## CsNa2Pb2Cl7 in P4/mmm, no. 123
G0W0 with the Wannier-Mott model (from r²SCAN) results
remark: with the binding by the Wannier-Mott model
theoretical optical gap by G0W0 and the Bethe-Salpeter equation: 3.82 eV

## CsAlS2 in P-43m, no. 215
G0W0 with the Bethe-Salpeter equation (from r²SCAN) results
theoretical optical gap by G0W0 and the Bethe-Salpeter equation: 4.64 eV
energy of the lowest direct exciton by G0W0 and the Bethe-Salpeter equation: 4.64 eV
theoretical binding energy of the exciton that the optical gap counts: 0.85 eV

## Ba2CaB6O12 in R-3, no. 148
G0W0 with the Bethe-Salpeter equation (from r²SCAN) results
remark: estimated for the indirect exciton, with the direct one at 7.45 eV
theoretical optical gap by G0W0 and the Bethe-Salpeter equation: 7.11 eV
expt.: optical gap 6.97 eV (single crystal, UV transmission cutoff)

## YH2Cl in R-3m, no. 166
G0W0 with the Wannier-Mott model (from r²SCAN) results
remark: with the Wannier-Mott model standing in for that equation, estimated for the indirect exciton, with the direct one at 3.46 eV
theoretical optical gap by G0W0 and the Bethe-Salpeter equation: 3.28 eV